Simulation summary

Formula  Symmetry  Theory  Remark  Result  experimental value
orthorhombic B4 Cr1 Zr1  Cmmm  PBE  -  net magnetic moment μ 0.00 μB per atom  -
hexagonal Cs1 Mg1 Sb1  P6_3/mmc  r2SCAN+rVV10  -  enthalpy of formation -0.62 eV atom⁻¹  -
LiAlS2  Pna21  r2SCAN  -  ρ_calc 2.05 g/cm^3; decomposition energy ΔEd (compound minus competing phases) -93 meV/atom; cohesive energy 4.24 eV atom⁻¹  -
trigonal H11 Mg2 Sc6  P3m1  r2SCAN  -  enthalpy of formation -0.63 eV atom⁻¹  -
monoclinic B2 Ba1 F8  C2/m  r2SCAN  -  enthalpy of formation -3.50 eV atom⁻¹  -
MnP-type PtGe  Pnma  r2SCAN  -  net magnetic moment μ 0.00 μB per atom  -
orthorhombic Ag1 S1 Tl1  Cmcm  HSE06  -  computed Eg^dir 1.57 eV  -
tetragonal Ga2 Se4 Sr1  I422  DD-r2SCANH with spin-orbit coupling  -  computed band gap 3.10 eV  -
tetragonal Au1 Br1 F1  I-42d  rev-vdW-DF2  -  volume 22.4 Å3/atom  -
trigonal Be2 Mo1 N5 Si2  P3m1  r2SCAN  the magnetic order is undecided  max. atomic moment 0.55 μB; magnetization 0.12 T; abs((N_↑ − N_↓)/(N_↑ + N_↓)) at EF 74 %; magnetic energy difference ΔE = E_other − EFM (lowest-energy other order) 0.0 meV per magnetic atom  -
orthorhombic Cs2 Hf1 O3  Cmcm  B3LYP  -  computed Eg^dir 5.56 eV; ρ_calc 6.02 g/cm^3  -
hexagonal Al3 Ni1 Pd2 Y3  P-62m  r2SCAN  -  ρ_calc 5.94 g/cm^3; decomposition energy ΔEd (compound minus competing phases) -7 meV/atom; cohesive energy 4.82 eV atom⁻¹; DOS at the Fermi level 0.64 per eV per atom  -
Ba5Co5O14  P-3m1  r2SCAN+U  the magnetic order is undecided  net magnetic moment μ 0.46 μB per atom  -
monoclinic C2 N1 V4  C2  r2SCAN  -  enthalpy of formation -0.82 eV atom⁻¹  -
CuNI  P-3m1  r2SCAN+D3  -  net magnetic moment μ 0.00 μB per atom  -
hexagonal Mg1 Mn1 Te3 V1  P-6m2  r2SCAN+rVV10  -  volume 24.3 Å3/atom  -
B2 DyMg  -  r2SCAN  4f levels left out  computed band gap 0.00 eV  -
CsBrF6  R-3  r2SCAN  -  ρ_calc 3.78 g/cm^3; decomposition energy ΔEd (compound minus competing phases) -68 meV/atom; cohesive energy 2.50 eV atom⁻¹  -
monoclinic H1 K3 O8 S2  C2/c  r2SCAN  -  volume 14.1 Å3/atom  volume = 13.91 Å³/atom (100 K, diffraction)
monoclinic K1 O8 S2 Y1  C2/m  HSE06  -  enthalpy of formation -2.19 eV atom⁻¹  -
AcPaO4  R-3m  r2SCANh  -  volume 14.8 Å3/atom  -
Ag2HgSnTe4  I-4  r2SCAN+rVV10  -  volume 33.3 Å3/atom  -
AgCu3O4  R-3  r2SCAN  -  ρ_calc 7.12 g/cm^3; decomposition energy ΔEd (compound minus competing phases) 123 meV/atom; cohesive energy 3.75 eV atom⁻¹  -
cubic spinel AgIn5S8  F-43m  r2SCAN  -  bulk modulus B 73 GPa  -
tetragonal Ag1 Gd1 Li8  P4/mmm  r2SCAN  -  max. atomic moment 7.43 μB; magnetization 0.00 T; abs((N_↑ − N_↓)/(N_↑ + N_↓)) at EF 0.0 %; magnetic energy difference ΔE = E_other − EFM (lowest-energy other order) -10 meV per magnetic atom  -
Na2HgSiS4  I-4  r2SCAN  -  computed Eg^dir 2.88 eV  -
monoclinic Br5 F1 Fe2  C2/c  r2SCAN+U+rVV10  -  enthalpy of formation -0.95 eV atom⁻¹  -
triclinic Br1 Cl3 Pd2  P-1  r2SCAN+rVV10  -  volume 23.9 Å3/atom  -
hexagonal Bi3 Sm5 Zn1  P6_3/mcm  r2SCAN  4f moments left out; the magnetic order is undecided  net magnetic moment μ 0.07 μB per atom  -
cubic Cl1 Cu1  P-43m  r2SCAN+rVV10  -  volume 18.4 Å3/atom  Cl1 Cu1 (P63mc): volume = 21.25 Å³/atom (diffraction)
cubic In1 Pd1  P2_13  derived from the RPA on formation and cohesion (on PBEsol's orbitals)  -  E_form(RPA) of the compound, normalized to one In atom -1.20 eV  -
NaLi3Pt2Bi2  P-4m2  r2SCAN  -  volume 18.1 Å3/atom  -